Pb2PtLa (P4/nmm) by GGA-PBEsol => volume per atom 26.2 Å^3/atom
AlGaIn2N4 (Amm2), ε_[100] = -1%, uniaxial by HSE => volume per atom 13.0 Å^3/atom
Cd6Zn2S7Se (P3m1) by GGA-PBEsol => volume per atom 23.8 Å^3/atom
InZnY (P-62m) by PET-MAD-S 1.6 (machine-learned potential) => volume per atom 22.5 Å^3/atom
Cr10WRe (P-1), +1% equibiaxial strain in (001) by GGA-PBEsol => volume per atom 12.0 Å^3/atom
BaSb (P63/mmc) by r²SCAN => volume per atom 44.1 Å^3/atom
double perovskite La2MgGeO6 by TM => volume per atom 11.7 Å^3/atom
Ni4La4Ge2AsP (Imm2), ε_[010] = +1.6%, uniaxial by GGA-PBEsol => volume per atom 20.0 Å^3/atom
Mo2Zr2CN3 (Imm2), ε_[010] = -0.5%, uniaxial by r²SCAN => volume per atom 11.4 Å^3/atom
CoV3 (Pm-3n) by PET-OMat-S (machine-learned potential) => volume per atom 12.5 Å^3/atom
TaW2 (P63/mmc) by GGA-PBEsol => volume per atom 17.1 Å^3/atom
TaBiPb2O6 (P4/mmm), P = 2 GPa by MACE-MPA-0 (machine-learned potential) => volume per atom 15.4 Å^3/atom
WMo3Ni4S16 (C2) by BEEF-vdW => volume per atom 17.0 Å^3/atom
MnCr (P4/nmm) by BEEF-vdW => volume per atom 11.2 Å^3/atom
PtCaGe2 (R-3m) by vdW-DF3-opt1 => volume per atom 19.6 Å^3/atom
Cd5S3SeTe (R3m), P = 2 GPa by GGA-PBEsol => volume per atom 21.1 Å^3/atom
RbCrVCl6 (P-31c) by GGA-PBEsol => volume per atom 27.2 Å^3/atom
GeCl2F (I4/mmm) by AM05 => volume per atom 24.8 Å^3/atom
Al7Cu6Co (P2/m), -0.75% equibiaxial strain in (001) by PET-OMat-S (machine-learned potential) => volume per atom 13.0 Å^3/atom
ordered CdS0.6Te0.4 (Imm2), -0.75% equibiaxial strain in (010) by r²SCAN => volume per atom 28.7 Å^3/atom
InNb2O6 (C2/m), P = 16 GPa by SevenNet-0 (machine-learned potential) => volume per atom 11.9 Å^3/atom
zinc-blende copper(I) chloride by GGA-PBEsol => volume per atom 18.7 Å^3/atom; vs experimental value: volume = 19.90 Å³/atom (diffraction)
HfLa (Pm-3m) by AM05 => volume per atom 26.5 Å^3/atom
La2AsPO8 (I-4), ε_[100] = +1%, uniaxial by HSE => volume per atom 12.9 Å^3/atom
ZrSi2 (zirconium disilicide) (P6222) by HSE => volume per atom 16.5 Å^3/atom; vs experimental value: ZrSi2 (Cmcm): volume = 16.71 Å³/atom (diffraction)
Ca2PtRhSi2 (P21/m) by PET-OMat-S (machine-learned potential) => volume per atom 20.1 Å^3/atom
CH4N2Se (P21212), P = 2 GPa by rVV10 => volume per atom 10.4 Å^3/atom
ordered GeSe0.75Te0.25 (Pm), ε_[010] = -0.8%, uniaxial by r²SCAN+rVV10 => volume per atom 24.9 Å^3/atom
Bi2ZnCdLa2O2 (P-4m2) by GGA-PBEsol => volume per atom 22.3 Å^3/atom
C4H8N10O8 (P-1), P = 4.5 GPa by DFT-LDA => volume per atom 7.7 Å^3/atom; vs experimental value: C4H8N10O8 (P-1) at ambient pressure: volume = 9.79 Å³/atom (296 K, diffraction)
TaSiGe (P3112), ε_[0001] = -2.4%, uniaxial by PET-OMAD-S (machine-learned potential) => volume per atom 14.9 Å^3/atom
Ni4Zr2HfGe4 (Immm) by r²SCAN => volume per atom 14.9 Å^3/atom